Within PET-OMAD-S+D3(BJ) (machine-learned potential), TiAsCl (No. 156) ((0001) plane strained biaxially by -0.5%) (remark: without LO-TO splitting) is found to have a highest Γ-point phonon frequency of 310 cm^-1.
Within PET-MAD-S 1.6 (machine-learned potential), ordered GeSe₀.₅Te₀.₅ (No. 123) is found to have a c44 of 23.30 GPa, a Hill-averaged Poisson ratio of 0.227, a polycrystalline longitudinal sound velocity of 4.218 km/s, a shear sound speed (polycrystalline) of 2.508 km/s and a Debye temperature from elastic wave velocities of 284.2 K.
Sr₂Fe₂OS₂F₂ (No. 139) (ferromagnetic (101) planes stacked antiferromagnetically) was studied in DFT-PBEsol, where its largest single-site spin moment (m_max) equals 3.104 Bohr magnetons. Experimentally, Sr2Fe2OS2F2 (I4/mmm) has an ordered moment of 3.3 μB (for Fe, give or take 0.1, taking the structure to be a non-collinear two-k one, at 12 to 20 K, by neutron diffraction, on a powder).
HfGeO₄ (No. 65) ((001) plane strained biaxially by +2%) was studied in HSE06@PBE, where its calculated energy gap equals 3.47 eV.
the lanthanum lead tin oxide La₂PbSnO₆ (No. 148) (-1.2% uniaxial strain parallel to [112̄0]) was studied in DFT-PBE, where its unit cell dimension a equals 6.231 Å, its cell parameter along the c axis equals 14.87 Å, its crystallographic density Dx equals 7.039 g/cm³, its average nearest-neighbor distance equals 2.200 Å, its smallest first-neighbour distance of lanthanum equals 2.349 Å and its maximum first-shell La–neighbour separation r_max equals 2.621 Å.
TaSi₃Ge₄ (No. 38) was studied in GFN1-xTB (tight binding), where its atomic volume equals 22.7 Å^3/atom.
Within DFT-PBE, SrPbZrTiO6 (Pmm2) (-1.5% uniaxial strain along [001]) is found to have a directionally averaged hole effective mass (harmonic mean) of 0.590 m_e, a ΔE vs. the undeformed cell of 0.830 meV per atom and a uniaxial stress σ (positive in tension) of -1.151 GPa.
the W-Rh compound WRh₃ (No. 194) ((0001) plane strained biaxially by -2%) was studied in DFT-PBE, where its unit cell dimension a equals 5.395 Å, its cell parameter along the c axis equals 4.437 Å, its crystallographic density Dx equals 14.63 g/cm³, its average nearest-neighbor distance equals 2.695 Å, its smallest first-neighbour distance of tungsten equals 2.697 Å and its maximum first-shell W–neighbour separation r_max equals 2.712 Å. As measured, unstrained WRh3 (MgCd3 type, P63/mmc) has a = 5.453, c = 4.35 Å (ordered by annealing at 1200 C, X-ray diffraction).
Within DFT-PBEsol, the manganese niobium arsenide MnNbAs₂ (No. 164) ((0001) plane strained biaxially by +2%) is found to have a net magnetization of 0.57 μB/atom.
ordered In₀.₂₅Ga₀.₇₅Sb (No. 6) (-1.5% uniaxial strain parallel to [001]) was studied in DFT-PBE, where its unit cell dimension a equals 7.355 Å, its cell parameter along the b axis equals 4.480 Å, its cell parameter along the c axis equals 7.612 Å, its crystallographic density Dx equals 5.369 g/cm³, its average nearest-neighbor distance equals 2.700 Å and its smallest first-neighbour distance of antimony equals 2.652 Å.
Within DFT (LDA), Au₂CdGeO₄ (No. 164) is found to have a near-Fermi-level density of states (DOS, window half-width ≈ 0.2 eV) of 0.558 states/eV per atom.
ordered AlP₀.₅As₀.₅ (No. 8) (at the lattice parameters of Ga₂PAs) was studied in DFT-PBE (remark: doubtful), where its electron effective mass equals 0.33 m_e.
γ-Nb₄N₃ ((001) plane strained biaxially by +1%) was studied in DFT-PBEsol, where its unit cell dimension a equals 4.403 Å, its cell parameter along the c axis equals 8.541 Å, its crystallographic density Dx equals 8.295 g/cm³, its average nearest-neighbor distance equals 2.148 Å, its smallest first-neighbour distance of niobium equals 2.135 Å and its maximum first-shell Nb–neighbour separation r_max equals 2.202 Å. Measurements on unstrained Nb4N3 (γ, I4/mmm) find a = 4.386, c = 8.683 Å. Measurements on unstrained NbN0.75 (alloy, tetragonal, I4/mmm) find a density of 8.32 g/cm³ (300 K, 42.9 at.% N).
the Y-Hf-Zr compound YHf₂Zr (No. 187) was studied in vdW-DF-C09, where its softest optical mode frequency at q = 0 (negative if unstable) equals 50.76 cm^-1.
Within r2SCAN+D3(BJ), SnGeS₂Te₂ (No. 6) (pressurized to 6 GPa) is found to have an atomic volume of 22.4 Å^3/atom.
the lanthanum lutetium tantalum oxide LaLuTa₂O₈ (No. 5) was studied in RPBE (remark: doubtful: it includes the strain energy of another functional's geometry), where its formation energy from the elements equals -2.99 eV atom⁻¹.
ordered Sc₀.₇₅In₀.₂₅N (No. 12) ((001) plane strained biaxially by -1%) was studied in DFT-PBE, where its directionally averaged hole effective mass (harmonic mean) equals 0.604 m_e, its ΔE vs. the undeformed cell equals 3.083 meV per atom and its mean biaxial stress (tension positive) equals -4.031 GPa.
alpha-Mg₃Sb₂ was studied in DFT-PBE, where its isotropic shear modulus μ (Hill approximation) equals 16.45 GPa, its polycrystalline Young's modulus (Hill) equals 43.67 GPa, its c11 equals 71.86 GPa, its c12 equals 37.30 GPa and its c13 equals 20.69 GPa. Measurements on Mg3Sb2 (P-3m1) find a shear modulus of 15.7 GPa (resonant ultrasound spectroscopy) and a Young's modulus of 41 GPa (approximate value).
cubic ZrO₂ was studied in vdW-DF-cx, where its softest optical mode frequency at q = 0 (negative if unstable) equals 259.6 cm^-1.
HfPbSi₂N₄O₂ (No. 1) was studied in GW (G₀W₀@PBEsol), where its calculated energy gap equals 2.47 eV.
the lanthanum titanium gallium oxide La₂TiGaO₆ (No. 123) was studied in MACE-MPA-0 (machine-learned potential), where its formation energy from the elements equals -3.07 eV atom⁻¹.
ThPt2Si2 (I4/mmm) was studied in DFT (LDA), where its near-Fermi-level density of states (DOS, window half-width ≈ 0.2 eV) equals 0.498 states/eV per atom.
ordered Ta₁.₅Nb₀.₅O₅ (No. 25) ((001) plane strained biaxially by +0.5%) was studied in DFT-PBEsol, where its calculated min. direct gap equals 2.314 eV.
Within DFT-PBEsol, the zirconium niobium carbide Zr₃Nb₃C₄ (No. 164) (pressurized to 5 GPa) is found to have an atomic volume of 13.8 Å^3/atom.